First-principles data

| Crystal | Space group | Case | experiment | Functional | Remark | Result |
|---|---|---|---|---|---|---|
| L12 SnPd3 | Pm-3m | - | - | HSE06 | - | lowest Γ-point phonon frequency excluding acoustic modes (imaginary reported as negative) 102.2 cm⁻¹ |
| TiSr2O4 | Pbam | - | TiSr2O4 (I4/mmm): electronic permittivity = 4.5 (powder, infrared reflectivity fit) | PBEsol | - | lowest Γ-point phonon frequency excluding acoustic modes (imaginary reported as negative) -278.7 cm⁻¹; average high-frequency dielectric constant 4.726; orientationally averaged refractive index in the long-wavelength limit 2.174 |
| CdAuKS2 | P2/c | - | - | r2SCAN | - | lowest Γ-point phonon frequency excluding acoustic modes (imaginary reported as negative) 43.91 cm⁻¹; average high-frequency dielectric constant 4.644; orientationally averaged refractive index in the long-wavelength limit 2.155 |
| Cu2CaBaSi2 | P-3m1 | - | - | PBEsol | - | lowest Γ-point phonon frequency excluding acoustic modes (imaginary reported as negative) 78.72 cm⁻¹; e-ph resistivity at room temperature (I ∥ ab) 18.10 uOhm cm; phonon resistivity ρ_ph parallel to c at room temperature 74.49 uOhm cm; λ 0.434; electronic mean free path at room temperature 5.344 nm |
| Al4InP5 | Imm2 | under +2.25% shear between [100] and [001] | - | PBEsol | - | lowest Γ-point phonon frequency excluding acoustic modes (imaginary reported as negative) 71.74 cm⁻¹; average high-frequency dielectric constant 8.786; orientationally averaged refractive index in the long-wavelength limit 2.964 |
| Hg3CdSTe3 | Amm2 | (001) plane strained biaxially by -0.8% | - | r2SCAN | - | lowest Γ-point phonon frequency excluding acoustic modes (imaginary reported as negative) 10.87 cm⁻¹ |
| InAl5P6 | C222 | - | - | GFN1-xTB (tight binding) | - | lowest Γ-point phonon frequency excluding acoustic modes (imaginary reported as negative) 77.80 cm⁻¹ |
| Cr3Si-type Mo3Si | - | in the Ti3Si lattice | - | LDA | - | lowest Γ-point phonon frequency excluding acoustic modes (imaginary reported as negative) 123.2 cm⁻¹ |
| ZrNbSn | I4/mmm | +3% biaxial strain in the (110) plane, other dimensions held | - | PBEsol | - | lowest Γ-point phonon frequency excluding acoustic modes (imaginary reported as negative) 79.97 cm⁻¹ |
| alpha-SnO | P4/nmm | -3% uniaxial strain along [110] | - | rVV10 | - | lowest Γ-point phonon frequency excluding acoustic modes (imaginary reported as negative) 107.3 cm⁻¹ |
| GaV2C MAX phase | - | +2.4% axial strain in the [11-20] direction | - | PBEsol | - | lowest Γ-point phonon frequency excluding acoustic modes (imaginary reported as negative) 99.26 cm⁻¹ |
| Au2La2Mg2Si3Ge | C2 | - | - | PET-MAD-S 1.6 (machine-learned potential) | - | lowest Γ-point phonon frequency excluding acoustic modes (imaginary reported as negative) 57.32 cm⁻¹ |
| Pt2Mn3 | P4/mmm | +2% axial strain in the [100] direction | - | PET-OMat-S (machine-learned potential) | not the ground state | lowest Γ-point phonon frequency excluding acoustic modes (imaginary reported as negative) 44.00 cm⁻¹ |
| β-Si3N4 | P63/m | - | - | GFN1-xTB (tight binding) | - | lowest Γ-point phonon frequency excluding acoustic modes (imaginary reported as negative) 146.0 cm⁻¹ |
| Ga2ZnS4 | P-42m | - | - | HSE06 | - | lowest Γ-point phonon frequency excluding acoustic modes (imaginary reported as negative) 99.10 cm⁻¹ |
| MgZrIrNi | F-43m | - | - | optB86b-vdW | - | lowest Γ-point phonon frequency excluding acoustic modes (imaginary reported as negative) 132.5 cm⁻¹ |
| ZrKCsF6 | P312 | (10-10) plane strained biaxially by -4.5% | - | r2SCAN | - | lowest Γ-point phonon frequency excluding acoustic modes (imaginary reported as negative) -27.06 cm⁻¹; average high-frequency dielectric constant 1.923; orientationally averaged refractive index in the long-wavelength limit 1.387 |
| Ag3AsO4 | P-43n | - | - | PBEsol | - | lowest Γ-point phonon frequency excluding acoustic modes (imaginary reported as negative) -38.69 cm⁻¹ |
| Zn5Se4Te | I-4m2 | (100) plane strained biaxially by -1% | - | HSE06 | - | lowest Γ-point phonon frequency excluding acoustic modes (imaginary reported as negative) 47.89 cm⁻¹ |
| HgCd3STe3 | Pm | under an applied pressure of 1.5 GPa | - | PBEsol | - | lowest Γ-point phonon frequency excluding acoustic modes (imaginary reported as negative) 14.20 cm⁻¹ |
| InAlP2 | P3m1 | - | - | r2SCAN | - | lowest Γ-point phonon frequency excluding acoustic modes (imaginary reported as negative) 81.04 cm⁻¹; direction-averaged lattice contribution to the thermal conductivity at room temperature 44.39 W/mK; κ_lat ⊥ c at room temperature 50.58 W/mK; lattice thermal conductivity κ_L along c at room temperature 32.01 W/mK; isotropic average of the lattice thermal conductivity tensor at room temperature in the absence of isotopic disorder 44.57 W/mK |
| BaLiSb | P-6m2 | in the LiBaAs lattice | - | PET-MAD-S 1.6 (machine-learned potential) | - | lowest Γ-point phonon frequency excluding acoustic modes (imaginary reported as negative) 107.8 cm⁻¹ |
| LaPt2Ge2 | I4/mmm | - | - | HSE06 | - | lowest Γ-point phonon frequency excluding acoustic modes (imaginary reported as negative) -48.24 cm⁻¹ |
| CoLaH6 | R-3m | - | - | r2SCAN | - | lowest Γ-point phonon frequency excluding acoustic modes (imaginary reported as negative) 98.05 cm⁻¹; average high-frequency dielectric constant 6.494; orientationally averaged refractive index in the long-wavelength limit 2.548; birefringence Δn (n_e − n_o) 0.053 |
| GaNaAs | C2/m | - | - | BLYP+D3(BJ) | - | lowest Γ-point phonon frequency excluding acoustic modes (imaginary reported as negative) 77.43 cm⁻¹ |
| TaTiSi2 | P2/m | - | - | PET-OMat-S (machine-learned potential) | - | lowest Γ-point phonon frequency excluding acoustic modes (imaginary reported as negative) -92.23 cm⁻¹ |
| Mn | R-3m | ε_biax = +2% in the (0001) plane, all other strains zero | - | PET-OMAD-S (machine-learned potential) | - | lowest Γ-point phonon frequency excluding acoustic modes (imaginary reported as negative) 100.6 cm⁻¹ |
| SnIn2 | P63/mmc | - | - | MACE-MPA-0 (machine-learned potential) | - | lowest Γ-point phonon frequency excluding acoustic modes (imaginary reported as negative) 12.61 cm⁻¹ |
| SnNiO3 | R3c | - | - | rigid-ion Morse (force field) | not the ground state | lowest Γ-point phonon frequency excluding acoustic modes (imaginary reported as negative) 144.4 cm⁻¹ |
| ScCaAgF6 | P3 | - | - | r2SCAN | - | lowest Γ-point phonon frequency excluding acoustic modes (imaginary reported as negative) 22.39 cm⁻¹; average high-frequency dielectric constant 2.852; orientationally averaged refractive index in the long-wavelength limit 1.689; birefringence Δn (n_e − n_o) 0.037 |
| wurtzite BeTe | P63mc | (11-20) plane strained biaxially by -0.75% | - | r2SCAN | - | lowest Γ-point phonon frequency excluding acoustic modes (imaginary reported as negative) 69.23 cm⁻¹; direction-averaged lattice contribution to the thermal conductivity at room temperature 65.83 W/mK; κ_lat ⊥ c at room temperature 66.17 W/mK; lattice thermal conductivity κ_L along c at room temperature 65.14 W/mK; isotropic average of the lattice thermal conductivity tensor at room temperature in the absence of isotopic disorder 134.0 W/mK |
| GaZn2YMg | I-4m2 | - | - | HSEsol | - | lowest Γ-point phonon frequency excluding acoustic modes (imaginary reported as negative) 96.99 cm⁻¹ |